First-principles data

When Ag2H2F5 (Immm) is calculated with SevenNet-0 (machine-learned potential), the volume is 13.6 Å³ per atom.

When Ba$_{6}$Au$_{3}$SbAs$_{2}$ (#71) is calculated with HSE06 hybrid DFT, the volume is 33.0 Å³ per atom.

We ran HSE06 hybrid DFT on Sc$_{2}$Zr$_{3}$Ti$_{3}$P$_{4}$ (#25) and found that its volume is 16.9 Å³ per atom.

When Mn$_{4}$RhAu$_{3}$Sb$_{4}$ (#215) is calculated with SevenNet-l3i5 (machine-learned potential), the volume is 21.5 Å³ per atom.

In experiments on Sr2Pd2Al (Fdd2), the volume is 24.52 Å³/atom (293 K, diffraction). When Sr2Pd2Al (Fdd2) is calculated with DFT (PBEsol), the volume is 23.9 Å³ per atom.

We ran MACE-MPA-0 (machine-learned potential) on MnNi$_{3}$Sn$_{8}$ (#89) and found that its volume is 19.7 Å³ per atom.

We ran DFT (PBEsol) on BaAuIn$_{2}$Ge (#42) and found that its volume is 25.2 Å³ per atom.

When SnLaSbO6 (P-31m) is calculated with DFT (PBEsol), the volume is 14.4 Å³ per atom.

We ran DFT (PBEsol) on PtPd$_{8}$ (#139) and found that its volume is 14.6 Å³ per atom.

When HfNiSi (R-3m) is calculated with r2SCAN meta-GGA, the volume is 16.2 Å³ per atom.

When Ta$_{2}$IrRu$_{5}$Si$_{4}$ (#139) is calculated with DFT (PBEsol), the volume is 13.4 Å³ per atom.

As measured, Se (P21/c) has a volume of 30.13 Å³/atom (diffraction). When elemental selenium (#221) is calculated with PET-OMat-S (machine-learned potential), the volume is 22.8 Å³ per atom.